First-principles data

formula, space group, system, functional, remark, result, observed
hexagonal Pt₂SnBi, P6̄m2, "neutral Nᵢ center, supercell size: 32 atoms", r2SCAN-L, -, density of states N(E) averaged over approximately E_F ± 0.4 eV 0.419 states/eV per atom, -
orthorhombic Rh₂S₃, Pbcn, -, PBEsol, -, calculated largest energy gap near the Fermi level 0.219 eV; calculated occupied-unoccupied gap 0.219 eV, "band gap 0.8 eV (300 K, thermal activation)"
monoclinic Ta₂Mo, C2/m, "(100) surface, film thickness 4.0 Å", HSEsol, -, calculated E_g 0.0 eV, -
Ba2SrCl6, P-62m, "S substituting for Cl (12-fold site), 1 in 36", HSE06, -, substitutional energy 3.3 eV, -
tetragonal V₅W₄Ru, P4/mmm, "(110) surface, film thickness 8.6 Å", r²SCAN, -, WF 4.8 eV, -
stannite Cu₂CdSnSe₄, -, "Mn_Cu center, 25% Mn doping", HSE06, "doubtful: the moment doesn't fit the electron count, so bands are partly filled on this k-mesh", calculated largest energy gap near the Fermi level 0.473 eV; calculated occupied-unoccupied gap 0.000 eV; M_tot per cell 4.75 μB; maximum local spin moment 4.453 μB, "undoped Cu2CdSnSe4 (stannite, I-42m): band gap 0.9 eV (298 K)"
Hf2TiMoSi2, P21/m, "(100) surface, 13.8 Å film", r²SCAN, -, density of states N(E) averaged over approximately E_F ± 0.2 eV 0.545 states/eV per atom, -
orthorhombic Cd₄HgS₃Se₂, Imm2, "(010) surface, film thickness 10.5 Å", LDA, -, calculated E_g 1.2 eV, -
monoclinic RuBiSb, P2₁/c, "(010) surface, film thickness 13.6 Å", r2SCAN+rVV10, -, EA 4.6 eV, -
orthorhombic Ga₅PAs₃Sb, Imm2, "(010) surface, film thickness 4.0 Å", HSE03, -, calculated smallest valence-to-conduction band gap at the same k-point 1.543 eV, -
cubic HfZrNi₄, F4̄3m, "neutral V_Ni center, supercell size: 24 atoms", rev-vdW-DF2, -, density of states N(E) averaged over approximately E_F ± 0.4 eV 0.953 states/eV per atom, -
orthorhombic Pt₂Cu, Cmcm, "(001) surface, film thickness 5.8 Å", r2SCAN+SOC, -, surface energy σ 2.1 J/m², -
Ca3YHf2As6, C2/m, -, r2SCAN+SOC, -, density of states N(E) averaged over approximately E_F ± 0.4 eV 0.272 states/eV per atom, -
orthorhombic V₅Cr, Cmmm, "Mn_V center (site 2 of 3), 20% Mn doping", r²SCAN, -, "unit cell dimension a 4.033 Å; lattice constant b 12.65 Å; lattice constant c 2.896 Å; ⟨d_NN⟩ (dopant site, 14-fold coordination) 2.677 Å; relative change in volume per atom -4.558 %", -
orthorhombic TaNi₂Au, Fmmm, -, PBEsol+DMFT, -, largest long-lived d-shell local moment in the paramagnetic state 0.114 μB; largest instantaneous d-electron local moment 1.028 μB; mass enhancement m*/m 1.242, -
rhombohedral Sr₂PAt, R3̄m, "Si_P center, substituted fraction x = 1/7", DD-r2SCANH, doubtful, calculated largest energy gap near the Fermi level 1.451 eV, -